crystal; symmetry; lab value; theory; result
Tl₂PdAs₂Se₅; C2/c; -; hybrid DFT (HSE06); calculated bandgap 0.87 eV
BaMg₂Bi₂; P3̄m1; volume = 33.63 Å³/atom (diffraction); r2SCAN+rVV10; average volume per atom 33.8 A^3/atom